formula; symmetry; method; result; measured
Co2O3; R-3c; r2SCAN+U+rVV10; average volume per atom 8.4 Å³/atom; -
thallium hexachloroplatinate; Fm-3m, No. 225; r2SCAN+rVV10; average volume per atom 25.3 Å³/atom; volume = 25.79 Å³/atom (diffraction)
LiAgF4; P2_1/c, No. 14; DFT (r2SCAN); formation enthalpy -1.88 eV atom⁻¹; -
LaWO4Br; P-1; DFT (r2SCAN); calculated band gap 3.09 eV; -
K2Ag2HfTe4; C222, No. 21; hybrid DFT (HSE06); calculated Eg^dir 2.16 eV; -
LiAuI4; P2_1/c, No. 14; hybrid DFT (HSE06); calculated band gap 1.18 eV; -
Sr2Lu6O11; Pm, No. 6; DFT (r2SCAN); average volume per atom 13.5 Å³/atom; -
BaV6O12; I4/m, No. 87; r2SCAN+U; average volume per atom 11.6 Å³/atom; -